Simulation summary

Calculations on a Ni-on-Cu substitution in tetragonal CuZrSc4 in P4/mmm, #123 (1 in every 4 substituted) with HSE06 yield a mean density of states in a window of roughly ±0.4 eV centred on EF of 0.841 states/eV per atom.
With PBEsol, we obtain for an Al-on-Ge substitution (site 1 of 5) in orthorhombic Ge7C in Pmm2, #25 (1 in every 56 substituted) a ΔE_sub of 0.23 eV.
Calculations on the (100) monoclinic In5P3Sb2 surface in C2, #5 (d_slab = 9.7 Å) with HISS+SOC yield a theoretical energy band gap of 1.58 eV.
Calculations on neutral H in an interstitial position in monoclinic AlTi2BaO6 in Cm, #8 (supercell size: 30 atoms) with TASK yield a M_tot per cell of 2 μB and a maximum local spin moment of 0.746 μB.
With HSE06, we obtain for the (010) orthorhombic Mo2W3Nb surface in Imma, #74 (d_slab = 9.5 Å) (remark: doubtful: it includes the strain energy of another functional's geometry) a specific surface energy of 4.10 J/m².
With LAK, we obtain for a neutral Al-on-Ag antisite in trigonal Al3AgTi2 in P3m1, #156 (supercell size: 24 atoms) a mean density of states in a window of roughly ±0.4 eV centred on EF of 0.583 states/eV per atom.
With HSE06, we obtain for the (110) tetragonal ZnRuHf2 surface in P4/mmm, #123 (d_slab = 6.8 Å) a work function φ of 4.29 eV.
Calculations on Hf substituting for Sc in ScZrRuCo in P4mm (1 in 8) with r2SCAN yield a ΔE_sub of -0.20 eV.
Calculations on K substituting for Sr in SrCa2Ga2 in P4/mbm (1 in 6) with PBEsol (remark: doubtful) yield a mean density of states in a window of roughly ±0.4 eV centred on EF of 0.748 states/eV per atom.
With HSE06, we obtain for the (100) tetragonal VTlCs2Se4 surface in I-42m, #121 (d_slab = 12.7 Å) an average nearest-neighbor distance of 2.700 Å, a slab thickness between the outermost nuclei of 11.08 Å and a minimum atomic pair distance r_min of 2.256 Å.
With MACE-MPA-0 (machine-learned potential), we obtain for PbSe in P63/mmc a K0 of 43 GPa. When PbSe (rock salt, Fm-3m) is measured, the bulk modulus is 47.9 GPa (298 K, high-pressure neutron powder diffraction).
Calculations on a neutral vanadium-on-Ga antisite in tetragonal GaRh2V in P4/mmm, #123 (supercell size: 32 atoms) with HSE06 yield a mean density of states in a window of roughly ±0.4 eV centred on EF of 0.485 states/eV per atom.
With r2SCAN+rVV10, we obtain for a neutral Mg vacancy defect (next to 12 Co, 1 Mg and 3 Nb) in trigonal Co8NbMg3 in P3m1, #156 (36 atoms per supercell, pure elements as reference) (remark: doubtful: it includes the strain energy of another functional's geometry) a formation energy E_f of 2.27 eV.
Calculations on the (11-20) rhombohedral CaSrNF surface in R3m, #160 (d_slab = 7.2 Å) with HSE06 yield a theoretical energy band gap of 1.40 eV.
With MS1, we obtain for a Cr-on-W substitution in tetragonal Al2WTi3 in P4/mmm, #123 (1 in every 4 substituted) (remark: doubtful: it includes the strain energy of another functional's geometry) a ΔE_sub of 0.29 eV.
Calculations on a K-on-Cs substitution in triclinic SnCsTe2S in P-1, #2 (dopant: K, 12.5%) with TASK yield a theoretical largest energy gap near the Fermi level of 1.561 eV and a theoretical energy separation between the highest filled and lowest empty states of 1.561 eV.
Calculations on Co substituting for Rh (12-fold site) in YRh3P in I4mm (1 in 15) with PBEsol yield a mean density of states in a window of roughly ±0.4 eV centred on EF of 0.671 states/eV per atom.
Calculations on a 2D form of monoclinic Ta2HfSe6 in C2/m, #12 (thickness of 2 layers) with HISS yield a work function φ of 5.07 eV.
With r2SCAN, we obtain for Pt substituting for Pd (next to 4 Pd and 8 V) in V2Pd3 in I4/mmm (1 in 15) a mean density of states in a window of roughly ±0.4 eV centred on EF of 0.914 states/eV per atom.
With SevenNet-l3i5 (machine-learned potential), we obtain for a S-on-O substitution in rhombohedral RuSrBa2O6 in R-3, #148 (1 in every 18 substituted) (remark: not the ground state) a ΔE_sub of 2.29 eV.
With DD-r2SCANH, we obtain for ScIn2AlN4 in R3m a theoretical largest energy gap near the Fermi level of 2.984 eV and a theoretical energy separation between the highest filled and lowest empty states of 2.984 eV.
Calculations on the (110) cubic GaCoFeCr surface in F-43m, #216 (d_slab = 4.0 Å) with PBEsol+DMFT yield a largest long-lived d-shell local moment in the paramagnetic state of 0.730 μB, a largest instantaneous d-shell magnetic moment of 2.195 μB and a quasi-particle mass in units of the bare band mass of 1.700.
With r2SCAN+rVV10, we obtain for tetragonal Pd2Ti in I4/mmm, #139 a mean density of states in a window of roughly ±0.4 eV centred on EF of 0.590 states/eV per atom.
With r2SCAN+rVV10, we obtain for a neutral Mo vacancy in HfTiMoNi in F-43m (32-atom cell) a mean density of states in a window of roughly ±0.4 eV centred on EF of 0.661 states/eV per atom.
Calculations on the (10-10) hexagonal Ga2RuY6 surface in P-62m, #189 (d_slab = 6.7 Å) with HSE06 yield a theoretical energy band gap of 0.00 eV.
Calculations on a neutral Al-on-As antisite (site 2 of 3) in tetragonal Al7P2As5 in I-4m2, #119 (supercell size: 70 atoms) with HSE06 yield a mean outward displacement of first-shell atoms from the defect site of 0.113 Å and a max. displacement of host atoms of 0.170 Å.
With r2SCAN+D3(BJ), we obtain for triclinic NbSeSI2 in P-1, #2 a mh* (harmonic average over directions) of 1.463 m_0.
With PBEsol, we obtain for a neutral W vacancy defect in rhombohedral WNb3 in R-3m, #166 (supercell size: 32 atoms, chemical potential limit: Nb-rich) a formation energy E_f of 3.44 eV.
With TM, we obtain for a neutral N vacancy (next to 6 Hf) in Hf6TiC5N2 in Cm (42-atom cell) a mean density of states in a window of roughly ±0.4 eV centred on EF of 0.197 states/eV per atom.
Calculations on a neutral Al vacancy defect (8-fold site) in trigonal Al3Rh2Ni in P-3m1, #164 (36 atoms per supercell, pure elements as reference) with PBEsol yield a formation energy E_f of 2.43 eV.
Calculations on the (010) surface of Tl2Cu2ZrS4 in C2/m (3.7 Å film) with PBEsol yield an ionization energy of 5.23 eV.
Calculations on monoclinic Ni6CoFe2Mn in P2_1/m, #11 with PET-OMat-S (machine-learned potential) yield a formation energy per atom of -0.06 eV per atom.